First-principles data

1. tricobalt tellurate (R3, No. 146): r2SCAN+rVV10 calculated E_g (direct) 0.61 eV
2. VOsP (Pnma), no spin: DFT-r2SCAN crystal density 11.45 g/cm³, E_coh per atom 5.94 eV/atom, electronic density of states at the Fermi level N(E_F) 0.49 per eV per atom
3. CuAuTe₄ (P2/c, No. 13): r2SCAN+rVV10 magnetic moment per atom 0.00 μ_B/atom
4. MoPO₄ (Cmcm, No. 63): DFT-r2SCAN crystal density 4.57 g/cm³, E_hull (compound itself excluded from the hull) 19 meV/atom, E_coh per atom 5.53 eV/atom
5. LaAc₃Fe₄O₁₂ (P4/nbm, No. 125): r2SCAN+U magnetic moment per atom 0.00 μ_B/atom
6. bismuth cobaltite (Pnma, No. 62): derived from a Pourbaix diagram (r2SCAN+U, with tabulated energies of ions and oxides) maximum Pourbaix decomposition energy per Co atom at pH 14 from 0.6 to 1.5 V 0.72 eV
7. KLaMgMoO₆ (P2₁/m, No. 11): G0W0 with the Bethe-Salpeter equation (from r2SCAN) G0W0-BSE energy of the first direct exciton 3.21 eV, calculated exciton binding energy E_b accounted for in the optical band gap 0.90 eV
8. Sr2Pb2EuCu3O8 (P4/mmm): DFT-r2SCAN largest local moment 6.05 μ_B, magnetization 0.00 T, FM stabilisation energy against the most favourable competing order -111 meV per magnetic atom
9. K₄ZnCrSe₄ (Cmme, No. 67): DFT-PBE V/N 30.6 Å³ per atom
10. Li₄NbSe₂Cl₃ (R3̄m, No. 166): r2SCAN+rVV10 magnetic moment per atom 0.00 μ_B/atom
11. V₂ReO₆ (P4₂/mnm, No. 136): DFT-r2SCAN magnetic moment per atom 0.56 μ_B/atom
12. RbCr(CO₃)(OH)₂ (Cmcm, No. 63): r2SCAN+U crystal density 3.30 g/cm³, E_hull (compound itself excluded from the hull) -17 meV/atom
13. LiHo(CN₂)₂ (C2/m, No. 12): r2SCAN+rVV10 modulus of rigidity (G) 28.1 GPa, E-modulus 74.9 GPa
14. Ir2Sb (Fm-3m): DFT-PBE crystal density 15.04 g/cm³, E_hull (compound itself excluded from the hull) 362 meV/atom, E_coh per atom 5.60 eV/atom, electronic density of states at the Fermi level N(E_F) 0.34 per eV per atom
15. bismuth tellurobromide (P3m1, No. 156): DFT-HSE06 calculated E_gap 1.66 eV [experiment: band gap = 0.62 eV]
16. vanadium oxydibromide (Ama2, No. 40): r2SCAN+U+rVV10 formation energy from the elements -1.47 eV/atom
17. LiCoVO4 (Imma): r2SCAN+U+rVV10 calculated E_g (direct) 2.34 eV
18. aluminum telluride (Cc, No. 9): DFT-HSE06 formation energy from the elements -0.57 eV/atom [experiment: Al2Te3 (phase not stated): formation enthalpy = -78 kcal/mol (298 K, combustion microbomb calorimetry)]
19. LuY2H6 (P4/nmm): DFT-r2SCAN V/N 11.3 Å³ per atom
20. α-silver metavanadate: DFT-HSE06 calculated E_gap 3.13 eV
21. KBa₂MnTe₄Br (I4/mcm, No. 140): DFT-PBE magnetic moment per atom 0.00 μ_B/atom
22. CaPb₄Te₅ (R3̄m, No. 166): r2SCAN+rVV10 formation energy from the elements -0.76 eV/atom
23. KMnBiTe (Cmmm, No. 65): DFT-PBE magnetic moment per atom 0.00 μ_B/atom
24. Mg₅N₃Br (P6̄m2, No. 187): DFT-r2SCAN V/N 14.7 Å³ per atom